Calculated properties

DFT (PBEsol) gives an atomically thin sheet of Cl₆MnTi (both in-plane lattice constants changed by +1.2%) a net magnetization of 0.62 Bohr magnetons per atom.
PW91 predicts that CoCuNi (space group P3m1) has a net magnetization of 0.70 Bohr magnetons per atom.
DFT-LDA gives Co₂Li₃NiO₆ (space group C2/m) (+1.6% equibiaxial strain in (001), other strain components zero) a net magnetization of 0.08 Bohr magnetons per atom.
DFT (PBEsol) gives bismuth iron oxide (space group R3m) a net magnetization of 0.65 Bohr magnetons per atom. When BiFeO3 (perovskite) is measured, the saturation moment per atom is 0.01 μB (in a saturating field, 5 K, weak ferromagnetism of canted antiferromagnet, epitaxial film, SQUID magnetometry).
DFT-LDA gives CoFeNi (space group I4mm) a net magnetization of 1.57 Bohr magnetons per atom. In the lab, Fe0.3333Co0.3333Ni0.3333 (alloy, Fm-3m) shows a saturation moment per atom of 1.7 μB (5 K, SQUID magnetometry).
DFT (PBE) gives an atomically thin sheet of Hf₂S₆V a net magnetization of 0.11 Bohr magnetons per atom.
r2SCAN meta-GGA gives fct CoPt (magnetic ordering: ferromagnetic) a net magnetization of 1.25 Bohr magnetons per atom. Experimentally, CoPt (P4/mmm) has a net moment of 1.2 μB/atom.
rSCAN predicts that Cr₂N₄TiZr (space group Pmm2) (remark: doubtful) has a net magnetization of 0.54 Bohr magnetons per atom.
r2SCAN meta-GGA predicts that MgCuCrO4 (space group Pnma) has a net magnetization of 0.14 Bohr magnetons per atom.
DFT (PBEsol) gives CoMnPt₆ (space group P4mm) ([100] axis strained uniaxially by +0.5%) a net magnetization of 0.00 Bohr magnetons per atom.
DFT (PBEsol) gives Fe₅Ni₂Pt₃ (space group P4/mmm) (under biaxial strain of -4.5% in the (100) plane) a net magnetization of 1.57 Bohr magnetons per atom.
DFT (PBEsol) gives Mn₂SeTe (space group P4̄m2) (remark: not the ground state) a net magnetization of 2.42 Bohr magnetons per atom.
vdW-DF predicts that sodium ferrite (space group C2/m) has a net magnetization of 0.00 Bohr magnetons per atom. Experiment gives NaFeO2 (R-3m) a saturation moment per atom of 1.25 μB (in a saturating field, pulsed-field magnetization to 25 T).
vdW-DF predicts that BiO₆SbTi₂ (space group Cm) has a net magnetization of 0.14 Bohr magnetons per atom.
r2SCAN meta-GGA gives CoFe (space group P2₁/m) a net magnetization of 2.30 Bohr magnetons per atom. When CoFe (ordered CsCl type, Pm-3m) is measured, the saturation moment per atom is 2.5 μB (298 K, atomically ordered, approximate value).
DFT (PBE) predicts that Mn₉PbPd₂ (space group Imm2) has a net magnetization of 0.00 Bohr magnetons per atom.
DFT (PBEsol) gives RuCo (space group R-3m) (on the lattice of RuIr) (remark: doubtful) a net magnetization of 0.72 Bohr magnetons per atom.
r2SCAN meta-GGA predicts that Fe₂Na₄O₅Rb₂ (space group P4₂/mnm) has a net magnetization of 0.00 Bohr magnetons per atom.
DFT-LDA gives Ba2VTaO6 (space group P4/mmm) a net magnetization of 0.14 Bohr magnetons per atom.
LAK predicts that rock-salt chromium(III) nitride (remark: not the ground state) has a net magnetization of 1.49 Bohr magnetons per atom.
AM05 gives CoCuPt₂ (space group R3m) a net magnetization of 0.56 Bohr magnetons per atom.
DFT-LDA predicts that Hf3V2Se8Te2 (space group P3m1) has a net magnetization of 0.15 Bohr magnetons per atom.
DFT (PBEsol) gives CoFeMnNi (space group Pmm2) ([100] axis strained uniaxially by +0.8%) a net magnetization of 0.00 Bohr magnetons per atom. In the lab, unstrained CoFeMnNi (fcc, Fm-3m) shows a saturation moment per atom of 0.19 μB (as-cast, not at 0 K).
r2SCAN meta-GGA gives BaMnSb₂ (space group I4/mmm) a net magnetization of 0.00 Bohr magnetons per atom.
r2SCAN meta-GGA gives barium ferroniobate (space group Amm2) (under biaxial strain of +1.6% in the (001) plane) a net magnetization of 0.47 Bohr magnetons per atom.
vdW-DF-cx predicts that HfO₈Ta₂Ti (space group C222) has a net magnetization of 0.10 Bohr magnetons per atom.
DFT (PBE) gives Li₂O₆OsTa (space group R3) (+2.4% equibiaxial strain in (0001), other strain components zero) a net magnetization of 0.26 Bohr magnetons per atom.
DFT (PBEsol) gives O₆Sr₂TiV (space group P4/mmm) (strained +1.5% in shear between [100] and [001]) a net magnetization of 0.06 Bohr magnetons per atom.
DFT-LDA predicts that Co₃CrCu₃Fe (space group P4̄m2) has a net magnetization of 0.74 Bohr magnetons per atom.
DFT (PBEsol) predicts that Fe2CoNi (space group I-4m2) (+2.4% uniaxial strain along [110]) has a net magnetization of 1.82 Bohr magnetons per atom.
DFT (PBE) gives FeGa₂Te₄ (space group P4̄2m) (P = 1.5 GPa) a net magnetization of 0.00 Bohr magnetons per atom.
DFT (PBEsol) gives Mn3SnC (space group Pm-3m) a net magnetization of 0.65 Bohr magnetons per atom. In the lab, it shows a saturation moment per atom of 0.234 μB (cubic antiperovskite, powder, 5 K, SQUID magnetization).